DFT results

Ca2ScO3, film with its surfaces parallel to the (001) planes, t_film ≈ 10 Å, surface ∥ parent {110}_cubic, outermost Ca → Mg / HSE12s / electron work function: 4.09 eV
triclinic copper tungstate [No. 2] / DFT (r2SCAN) (remark: not the ground state) / largest on-site spin moment: 0.705 Bohr magnetons; vs measured: ordered moment = 0.67 μB (triclinic cuproscheelite, for Cu)
BeZnSeTe [Pmm2], neutral Te interstitial, 32-atom cell / PBEsol0 / theoretical maximum bandgap in the neighbourhood of the Fermi energy: 2.847 eV / theoretical ε(lowest unoccupied) − ε(highest occupied): 2.847 eV
SrMgAu5 [No. 119] / PET-OMAD-S (machine-learned potential) / C44: 22.56 GPa / Hill-averaged Poisson ratio: 0.361 / longitudinal wave velocity of the polycrystalline aggregate: 3.215 km s⁻¹ / speed of sound (shear waves, polycrystal): 1.501 km s⁻¹ / Debye characteristic temperature from elastic data: 187.0 K
(110)-oriented ScSbSe surface [No. 129], 8.0 Å thick film / hybrid DFT (HSE06) (remark: doubtful: it includes the strain energy of another functional's geometry) / specific surface energy: 0.47 J m⁻²
(110)-oriented CaYPt2 surface [No. 123], 4.9 Å thick film / hybrid DFT (HSE06) / density of electronic states g(E) within roughly 0.2 eV on either side of the Fermi level: 0.429 states/eV per atom
(11-20)-oriented Mn2AuC surface [No. 166], 8.6 Å thick film / HSE03 / density of electronic states g(E) within roughly 0.2 eV on either side of the Fermi level: 0.352 states/eV per atom / near-E_F spin polarization: -18.56 % / largest on-site spin moment: 3.427 Bohr magnetons
Na3AuIn2 [No. 227], neutral In vacancy, 24 atoms per supercell / optB88-vdW / density of electronic states g(E) within roughly 0.4 eV on either side of the Fermi level: 0.372 states/eV per atom
Ga6N2P3As [No. 156], neutral P antisite on the N site (site 1 of 2), supercell size: 36 atoms, reference: pure elements / DFT (LDA) (remark: doubtful: it includes the strain energy of another functional's geometry) / formation enthalpy: -0.80 eV
Mg2Sc3Pd3 [P63/mcm], neutral Pd-on-Mg antisite, 32-atom cell, from the pure elements / r²SCAN+SOC (remark: doubtful: it includes the strain energy of another functional's geometry) / formation enthalpy: -0.49 eV
W2V2S2Te5Se [Cm] / r²SCAN+D3(BJ) / density: 7.516 g/cm³ / mean distance to the closest neighbouring atom: 2.501 Å / a-axis lattice constant: 11.88 Å / unit-cell edge length b: 6.837 Å / length of lattice vector c: 8.025 Å / β (conventional cell): 122.0 deg
γ-Ba4Ta2O9 [No. 176], Lu substituting for Ba (site 3 of 3), substituted fraction x = 1/8 / DFT (r2SCAN) / net spin magnetisation per cell: 1 Bohr magnetons / largest on-site spin moment: 0.225 Bohr magnetons
Pb4SnS4Se [No. 12], neutral interstitial Sn, supercell size: 30 atoms, reference: pure elements / DFT (LDA) (remark: doubtful: it includes the strain energy of another functional's geometry) / formation enthalpy: 2.15 eV
Cd3SnPb2As3Sb3 [Cm] / PET-OMat-S (machine-learned potential) / mean atomic volume: 33.8 Å³ per atom
(110)-oriented In2GaAs3 surface [No. 20], 11.3 Å thick film / DFT-PBEsol / specific surface energy: 0.81 J m⁻²
K3Sb2 [No. 15] / PET-OMAD-S (machine-learned potential) / G_Hill: 7.12 GPa / aggregate Young's modulus Y (VRH): 18.50 GPa / Hill-averaged Poisson ratio: 0.300 / longitudinal wave velocity of the polycrystalline aggregate: 2.793 km s⁻¹ / speed of sound (shear waves, polycrystal): 1.494 km s⁻¹ / Debye characteristic temperature from elastic data: 148.3 K
(100)-oriented PdAu2Al6 surface [No. 71], 6.3 Å thick film / hybrid DFT (HSE06) / theoretical band gap: 0.00 eV
chalcopyrite zinc silicon phosphide [No. 122], Mg substituting for Si, substituted fraction x = 1/10 / MS-PBEl (remark: doubtful: it includes the strain energy of another functional's geometry) / ΔE_sub: 1.87 eV
(100)-oriented VNbO4 surface [No. 35], 6.6 Å thick film / DFT (r2SCAN) / magnetization M: 0.33 μB per atom
MgLa3Bi5 [No. 193] / DFT (r2SCAN) / density of electronic states g(E) within roughly 0.4 eV on either side of the Fermi level: 0.565 states/eV per atom
(001)-oriented pyrite-type GeN2 surface, 4.7 Å thick film / HISS / IP: 6.03 eV
(100)-oriented MgLaIrGe2 surface [No. 119], 10.4 Å thick film / DFT-PBEsol / theoretical band gap: 0.00 eV
CdHgSeTe [No. 156], Cl substituting for Se (site 1 of 3), substituted fraction x = 1/9 / hybrid DFT (HSE06) / theoretical ε(lowest unoccupied) − ε(highest occupied): 0.000 eV
L12 Ni3Fe [No. 221], Re substituting for Ni, substituted fraction x = 1/24 / DFT (r2SCAN) / density of electronic states g(E) within roughly 0.4 eV on either side of the Fermi level: 0.674 states/eV per atom / near-E_F spin polarization: -46.38 % / largest on-site spin moment: 3.196 Bohr magnetons